DFT results

PET-OMat-S (machine-learned potential) gives Ti5Cd2 in No. 12 a lowest optical phonon at the zone centre (negative if imaginary) of 97.35 cm⁻¹.

LMBJ predicts that CdHgZn2Te4 in Pm has a theoretical smallest direct gap of 1.457 eV.

DFT (PBEsol) gives Mn6S4SeTe in Cm (remark: not the ground state) a net magnetic moment of 2.3 μB/atom.

HSE06 hybrid DFT gives Ti2TaNbNi2Al10 in No. 139 (remark: doubtful: it includes the strain energy of another functional's geometry) a formation energy of -0.3 eV/atom.

HSE06 hybrid DFT predicts that AgRuNi2C in No. 123 has a theoretical band gap of 0.0 eV.

HSE06 hybrid DFT gives cubic strontium ferrate(IV) (+2% biaxial strain in the (001) plane) a theoretical band gap of 0.0 eV. Experiment gives SrFeO3 (Pm-3m) a band gap of 0.0 eV (film, ellipsometry).

PBEsol+SOC gives KLiMnO2 in No. 12 (spins alternating (010) planes) a largest spin moment on one atom of 4.222 μB, a largest orbital moment on one atom, in size of 0.001 μB and an energy relative to the ferromagnetic start of -2.09 meV per Mn atom.

TPSSh gives zinc oxide (+1.5% shear strain between [11-20] and [1-100]) a theoretical smallest direct gap of 1.702 eV. As measured, unstrained ZnO (wurtzite, P63mc) has a band gap of 3.2 eV.

PBEsol+DMFT predicts that YCrRh6 in No. 123 has a largest lasting moment of a d shell in the paramagnet of 0.840 μB, a largest instantaneous moment of a d shell of 2.314 μB and a mass enhancement of the quasiparticles of 1.324.

HSE06 hybrid DFT gives NbP2 in C2/m (-2% biaxial strain in the (010) plane) a theoretical band gap of 0.0 eV.

PBE+U gives Ba2InMnO5 in Ima2 a net magnetic moment of 0.5 μB/atom.

DFT (PBEsol) predicts that Mn6AlGe in No. 187 (remark: not the ground state) has a volume of 11 Å³/atom.

mBEEF gives magnesium germanium arsenide in No. 122 a volume of 25 Å³/atom.

PET-OMat-S (machine-learned potential) gives Mg3Cd3SSe5 in P3m1 a shear modulus (Hill average) of 16.10 GPa, a Young's modulus (Hill average) of 43.21 GPa, an elastic constant C11 of 67.97 GPa, an elastic constant C12 of 37.34 GPa, an elastic constant C13 of 31.66 GPa and an elastic constant C33 of 72.33 GPa.

WC gives Pt in R-3m a volume of 15 Å³/atom. In the lab, Pt (Fm-3m) shows a volume of 15.08 Å³/atom (diffraction).

PET-MAD-S 1.6 (machine-learned potential) predicts that WMoRu5Ag in No. 38 (+2.4% biaxial strain in the (001) plane, other dimensions held) has an energy relative to the unstrained cell of 28.78 meV/atom and a mean in-plane stress, positive in tension of 12.96 GPa.

r²SCAN+D3(BJ) predicts that TiHfZrTaSe8 in No. 8 has a volume of 24 Å³/atom.

HISS gives MnPt2Cd in No. 123 a density of states within about 0.4 eV of the Fermi level of 0.236 states/eV per atom and a largest spin moment on one atom of 4.518 μB.

optB88-vdW gives C22H24S2 in P-1 (at 1.5 GPa) (remark: doubtful) a hole mass (harmonic mean over directions) of 2.608 m_e.

r2SCAN meta-GGA predicts that La3Rh4Ga4 in Immm has a theoretical band gap of 0.0 eV.

DFT (PBEsol) gives Ag8Ga in No. 139 an elastic constant C44 of 45.33 GPa, a Poisson's ratio (Hill average) of 0.386, a longitudinal speed of sound in a polycrystal of 3.856 km/s, a transverse speed of sound in a polycrystal of 1.664 km/s and an elastic Debye temperature of 219.7 K.

AM05 gives Rh5Co in No. 123 (remark: doubtful: it includes the strain energy of another functional's geometry) a formation energy of 0.0 eV/atom.

MACE-MPA-0+D3(BJ) (machine-learned potential) predicts that ordered GaTe0.5Se0.5 in No. 187 has a bulk modulus of 32 GPa.

mBJ gives Pb5TaSb3O15 in No. 156 a theoretical band gap of 1.9 eV.